Calculated properties

When Cr$_{2}$W$_{8}$N$_{11}$ (Cmmm) is calculated with DFT (r2SCAN), the average volume per atom is 11 Å³/atom. When Bi$_{2}$Ir$_{3}$Te$_{9}$ (Cmcm) is calculated with DFT (r2SCAN), the average volume per atom is 30 Å³/atom. Experiment gives Ba2TiO4 (P21/c) a volume of 17.61 Å³/atom (diffraction). When barium orthotitanate (Pnma) is calculated with DFT (r2SCAN), the average volume per atom is 15 Å³/atom. We ran DFT (r2SCAN) on Ti$_{8}$VB$_{18}$ (P6/mmm) and found that its average volume per atom is 8 Å³/atom. When Li$_{3}$Mg$_{2}$Ir (R$\bar{3}$m) is calculated with DFT (r2SCAN), the average volume per atom is 16 Å³/atom. We ran DFT (r2SCAN) on Mg$_{6}$ScZr$_{5}$N$_{12}$ (P2/c) and found that its average volume per atom is 11 Å³/atom. Measurements on Ni2HfGa (Fm-3m) find a volume of 13.81 Å³/atom (diffraction). When Heusler Ni$_{2}$HfGa is calculated with DFT (r2SCAN), the average volume per atom is 14 Å³/atom. We ran DFT (r2SCAN) on MgSc$_{8}$(SH)$_{6}$Se$_{2}$S$_{8}$ (C2) and found that its average volume per atom is 20 Å³/atom. Experiment gives SiO2 (P3221) a volume of 12.55 Å³/atom (diffraction). We ran DFT (r2SCAN) on SiO2 (I-42d) and found that its average volume per atom is 15 Å³/atom. We ran r²SCAN+rVV10 on LiAg$_{2}$SbS$_{4}$ (I$\bar{4}$) and found that its average volume per atom is 23 Å³/atom. We ran DFT (r2SCAN) on Ni$_{2}$Pd$_{3}$Pt (P4/mmm) and found that its average volume per atom is 14 Å³/atom. In experiments on PbO (P4/nmm), the volume is 19.64 Å³/atom (diffraction). When lead(II) oxide (Pmc2$_{1}$) is calculated with r²SCAN+rVV10, the average volume per atom is 19 Å³/atom. When PdV$_{2}$O$_{6}$ (P$\bar{1}$) is calculated with r²SCAN+U, the average volume per atom is 11 Å³/atom. When Ti3O3N2 (Cmcm) is calculated with DFT (r2SCAN), the average volume per atom is 11 Å³/atom. When Ca$_{23}$HfW$_{7}$PoO$_{48}$ (P$\bar{1}$) is calculated with r²SCANh, the average volume per atom is 13 Å³/atom. We ran DFT (r2SCAN) on KNaLa$_{2}$TiVO$_{8}$ (P4mm) and found that its average volume per atom is 14 Å³/atom.